Simulation summary

1. Ge₅Si (Imm2, #44), -0.5% biaxial strain in the (001) plane: DFT-PBEsol (remark: without LO-TO splitting) ω_max(Γ) 392 1/cm
2. calcite-type FeBO3 (R-3c): DFT-PBEsol (remark: not the ground state) mean density of states in a window of roughly ±0.2 eV centred on E_F 0.553 states/eV per atom, spin polarization around the Fermi energy -22.32 %, highest spin moment of any atom 3.736 μB [measured: ordered moment = 4.7 μB (for Fe, at 77 K)]
3. Se (P3₁21, #152), -0.8% biaxial strain in the (0001) plane: r2SCAN+D3(BJ) (remark: doubtful: it relaxed to a cell whose proportions differ from the given one's by over 8%) strain energy per atom 0.374 meV per atom, direction-averaged in-plane stress σ_ip (positive for tension) -0.171 GPa
4. LaCrGe₃ (P6₃/mmc, #194), +1.5% biaxial strain in the (11-20) plane: DFT-PBE lattice constant a 6.269 Å, length of lattice vector c 5.845 Å, crystallographic density D_x 6.902 g/cm^3, average nearest-neighbor distance ⟨d_NN⟩ 2.643 Å, min. Ge–1NN distance 2.524 Å, distance from germanium to the furthest atom in its first coordination sphere 2.663 Å [measured: unstrained LaCrGe3 (hexagonal perovskite, P63/mmc): a = 6.169, c = 5.752 Å (5 K, neutron powder diffraction)]
5. VAsBr, sheet, +1% biaxial strain in its plane: DFT-PBEsol magnetic moment per atom 0.20 Bohr magnetons per atom
6. BiSbSeTe₂, atomically thin sheet: HSE06@PBE (remark: doubtful) electron affinity χ 4.45 eV
7. Cd4SeTe3 (P3m1): SCAN electron band mass 0.08 m_0
8. hexagonal GeSb4Te7 (P-3m1): optB88-vdW mean atomic volume 32.7 A^3/atom